At the r²SCAN level, a C5 Hf1 Zr5(101) slab (#12) shows a surface energy of 1.76 J/m2.
At the r²SCAN level, Ag1 Al1 Cd1 Te3 (#122) shows a net moment of 0.00 μB/atom.
According to r2SCAN+rVV10, Ag1 Te4 Y5 (#87) has a net moment of 0.00 μB/atom.
According to a hydrogen-like model (on r2SCAN's band mass), interstitial H in Mg2SnGeN4 (Pmn21) (remark: a hydrogen-like estimate) has a defect's donor level, below the conduction-band bottom of 0.03 eV and a defect's deepest level, from the nearer band edge of 0.03 eV.
According to r²SCAN, Ag3SnP7 (P21/m) has a net moment of 0.00 μB/atom.
According to r²SCAN, a Hg3 Mg8 S12 Sr1(1̄32) slab (#1) has a surface energy of 0.52 J/m2.
According to r²SCAN, a La2 Mg1 Ni2(310) slab (#127) (non-spin-polarized) has a work function of 3.01 eV.
According to r2SCAN+rVV10, a Ca3 O7 Zr2(001) slab (#63) (remark: may be polar) has a surface energy of 3.00 J/m2.
At the r²SCAN level, CuS₂ (copper disulfide) (#205) shows a calculated band gap of 0.00 eV. Experimentally, it has a band gap of 0 eV (a metal, no gap).
At the r²SCAN level, Hf3 S1 (#63) shows a calculated band gap of 0.00 eV.
According to r2SCAN+rVV10, MnOCl (manganese(III) oxychloride) (#11) has a largest atomic moment of 3.25 μB.
At the HSE06 level, Ca1 Dy2 Te4 (#10) (remark: 4f levels left out) shows a calculated band gap of 1.15 eV.
According to r²SCAN, a Ni2In-type Zr₂Al(213̄0) slab has a work function of 3.84 eV.
At the r2SCAN+rVV10, against HSE06's band edges level, a Ge-for-Te substitution (GeTe) in ordered Mg₀.₈Cd₀.₂Te (#156) shows a defect's donor level, below the conduction-band bottom of 1.87 eV, a defect's acceptor level, above the valence-band top of 1.09 eV and a defect's deepest level, from the nearer band edge of 1.09 eV.
At the r²SCAN level, a Fe1 Nb6 Rh1(221) slab (#200) shows a surface energy of 2.67 J/m2.
At the rev-vdW-DF2 level, rutile tin dioxide shows an energy of formation of -1.78 eV/atom. In experiments on SnO2 (P42/mnm), the formation enthalpy is -580.7 kJ/mol (tetragonal, 298 K).
According to r2SCAN+rVV10, Ca3 Cl2 Se2 (#166) has a calculated band gap of 3.16 eV.
At the RPBE level, S1 Si3 Th4 (#65) shows an adsorption energy of H by RPBE of -0.11 eV, an adsorption energy of O by RPBE of -1.54 eV and an adsorption energy of H less that of O by RPBE of 1.43 eV.
According to r²SCAN, the (001) surface of Ba2BiGa11O20 (Cm) (remark: may be polar) has a surface energy of 1.28 J/m2.
According to r²SCAN, Tb4ZnSi3 (Pmc21) (no spin) has an energy of formation of -0.78 eV/atom.
According to r²SCAN, a dilute solid solution of copper in Mo1 Ru3 (#187) has a heat of solution of Cu of 0.01 eV, a heat of solution of Cu at saturation of 0.01 eV, a change of volume by one atom of Cu of -3.6 Å³ and an excess of the heat at saturation over that from the element of 0.00 eV.
At the the study of a defect (r2SCAN, against HSE06's band edges) level, interstitial N in CuBC4N4 (P-43m) shows a defect's formation energy in mid-gap, under the growth that favours it of 1.30 eV and an interstitial's formation energy in mid-gap, from its element of 1.30 eV.
At the r²SCAN level, Ge1 Si1 Ti1 (#63) shows a density of 5.43 g/cm³, an energy above competing phases of 56 meV/atom, a cohesive energy of 4.89 eV/atom and a states at Fermi level of 0.23 per eV per atom.
At the r²SCAN level, B3 Mo5 (#140) shows a bulk modulus of 310 GPa.